Simulation summary

## Al1 As2 Ga2 P1 (P3m1), under biaxial strain of +0.75% in the (0001) plane
r2SCAN meta-GGA results
lowest zone-center optical phonon frequency (negative if imaginary): 61.28 1/cm
isotropic average of the lattice thermal conductivity tensor at 300 K: 35.66 W m⁻¹ K⁻¹
300 K lattice thermal conductivity (LTC) transverse to the c axis: 39.56 W m⁻¹ K⁻¹
lattice thermal conductivity in the c direction at 300 K: 27.85 W m⁻¹ K⁻¹
average lattice thermal conductivity of the isotopically pure crystal at 300 K: 36.34 W m⁻¹ K⁻¹

## In1 Sb1 Sn1 (P6₃mc)
WC results
remark: without LO-TO splitting
highest optical phonon frequency at Γ: 131 1/cm

## Au2 Be1 (I4/mmm)
HSE06 hybrid DFT results
mean density of states in a window of roughly ±0.2 eV centred on EF: 0.208 states/eV per atom
mean Fermi speed: 12.88 10⁵ m/s

## As4 Ga6 P1 Sb1 (Pmm2)
HSE06 hybrid DFT results
calculated VBM–CBM gap: 1.17 eV

## Ca1 Cr1 O1 Se1 (Pmn2₁)
PBEsol+DMFT results
largest paramagnetic-state d-shell local moment at long times: 3.821 Bohr magnetons
largest equal-time local magnetic moment of any d shell: 3.971 Bohr magnetons

## Ge1 Si1 W1 (I4mm)
DFT-LDA results
lowest zone-center optical phonon frequency (negative if imaginary): 187.4 1/cm

## fluorite-type SrCl2 (Fm-3m), +1.2% biaxial strain in the (111) plane
PET-OMat-S+D3(BJ) (machine-learned potential) results
isotropic average of the lattice thermal conductivity tensor at 300 K: 2.373 W m⁻¹ K⁻¹
300 K lattice thermal conductivity (LTC) transverse to the c axis: 2.303 W m⁻¹ K⁻¹
lattice thermal conductivity in the c direction at 300 K: 2.514 W m⁻¹ K⁻¹
average lattice thermal conductivity of the isotopically pure crystal at 300 K: 2.386 W m⁻¹ K⁻¹
experiment: unstrained SrCl2 (Fm-3m): thermal conductivity = 2.3 W/(m K) (300 K), thermal conductivity = 2.11 W/(m K) (ceramic, 300 K, hot-pressed, impure, corrected for 3 vol% TiO2 opacifier)

## Ta3PtB4 (Pmmm)
optPBE-vdW results
calculated VBM–CBM gap: 0.00 eV

## Gd3AlC (Pm-3m)
r2SCAN meta-GGA results
lowest zone-center optical phonon frequency (negative if imaginary): 65.28 1/cm

## CsCl2 (C2/m), on the lattice of CsBr2
r2SCAN meta-GGA results
static dielectric constant ε0: 10.8

## Al8 P5 Sb3 (Pm)
GGA-PBEsol results
remark: without LO-TO splitting
highest optical phonon frequency at Γ: 438 1/cm

## La2Si3 (Imm2)
GGA-PBEsol results
remark: doubtful
bulk resistivity at room temperature: 74.8 micro-ohm cm

## CuAuZnGeSe4 (I-4)
HSE06 hybrid DFT results
calculated direct band gap: 0.708 eV
hole effective mass (harmonic mean over directions): 0.190 mₑ

## Au9 Li1 Ni2 (P3̄m1)
r2SCAN meta-GGA results
remark: without LO-TO splitting
highest optical phonon frequency at Γ: 297 1/cm

## As1 Ni2 P1 Rh2 (P4mm)
GGA-PBEsol results
mean density of states in a window of roughly ±0.2 eV centred on EF: 0.151 states/eV per atom
arithmetic mean of the Voigt and Reuss shear moduli: 83.06 GPa
Young's modulus (Voigt–Reuss–Hill average): 222.6 GPa
c11: 300.1 GPa
c12: 186.3 GPa
c13: 179.8 GPa

## Ge1 Ni1 (P2₁3), fixed NiSi cell
r2SCAN meta-GGA results
mean density of states in a window of roughly ±0.2 eV centred on EF: 0.319 states/eV per atom

## Mo2SSe2Te (Pm), -2% biaxial strain in the (001) plane
r²SCAN+D3(BJ) results
cell volume per atom: 20.5 Å3/atom

## Al1 La1 Li2 O4 (I4̄2m)
GGA-PBEsol results
lowest zone-center optical phonon frequency (negative if imaginary): 179.1 1/cm
⟨ε∞⟩: 3.844
isotropic average of the lattice thermal conductivity tensor at 300 K: 5.415 W m⁻¹ K⁻¹
300 K lattice thermal conductivity (LTC) transverse to the c axis: 5.901 W m⁻¹ K⁻¹
lattice thermal conductivity in the c direction at 300 K: 4.442 W m⁻¹ K⁻¹
average lattice thermal conductivity of the isotopically pure crystal at 300 K: 5.442 W m⁻¹ K⁻¹

## CuAu-ordered CuInS2 (P-4m2)
GGA-PBEsol results
heat of formation: -0.51 eV per atom
experiment: CuInS2 (I-42d): formation enthalpy = -221.7 kJ/mol

## B2 Ga5 In1 N8 (R3m)
GGA-PBEsol results
heat of formation: -0.36 eV per atom

## Nb2 Ru3 Sn2 (R3m)
GGA-PBEsol results
remark: without LO-TO splitting
highest optical phonon frequency at Γ: 237 1/cm

## Hf5 Ta2 (I4/mmm)
r2SCAN meta-GGA results
crystal density: 14.04 g/cm^3
mean nearest-neighbour (NN) spacing: 2.988 Å
unit-cell parameter a: 3.302 Å
lattice parameter c: 27.20 Å
average of the 8 shortest interatomic distances from the Hf site: 3.111 Å

## Cr1 Fe1 Ta2 (Fm3̄m)
DFT-LDA results
mean density of states in a window of roughly ±0.2 eV centred on EF: 0.544 states/eV per atom
mean Fermi speed: 3.093 10⁵ m/s

## Ta10 V1 Zr1 (C2/m)
PET-OMat-S (machine-learned potential) results
lowest zone-center optical phonon frequency (negative if imaginary): 57.87 1/cm

## CaPtSn2Si (I4mm)
r2SCAN meta-GGA results
c33: 123.7 GPa
c44: 31.04 GPa
polycrystalline Poisson's ratio ν (Hill average): 0.348
speed of sound (longitudinal, polycrystalline): 4.011 km s⁻¹
transverse acoustic velocity vT in polycrystalline form: 1.938 km s⁻¹
Debye temperature from elastic constants: 229.4 K

## Ir4 Sc1 Sr1 (F4̄3m)
rev-vdW-DF2 results
mean density of states in a window of roughly ±0.2 eV centred on EF: 0.911 states/eV per atom

## Be1 Ge2 Mg1 P4 (I4̄), under biaxial strain of -1.2% in the (001) plane
CHGNet 0.3.0+D3(BJ) (machine-learned potential) results
cell volume per atom: 19.2 Å3/atom

## C49 ZrSi₂, [100] axis strained uniaxially by +1.5%
r2SCAN meta-GGA results
remark: without LO-TO splitting
highest optical phonon frequency at Γ: 448 1/cm

## Ba2Ga2TaNbO10 (P-1), -1.2% biaxial strain in the (001) plane
r2SCAN meta-GGA results
remark: without LO-TO splitting
highest optical phonon frequency at Γ: 878 1/cm

## Y3CuAl3Ge2 (P-62m)
MS2 results
heat of formation: -0.72 eV per atom

## Ag2 Ga1 Sc1 Se4 (I4̄)
GGA-PBEsol results
lowest zone-center optical phonon frequency (negative if imaginary): 22.17 1/cm
⟨ε∞⟩: 8.306
long-wavelength refractive index n∞ averaged over polarisation directions: 2.882

## Cs2Li2Cd2Se3S (C2)
r2SCAN meta-GGA results
cell volume per atom: 28.1 Å3/atom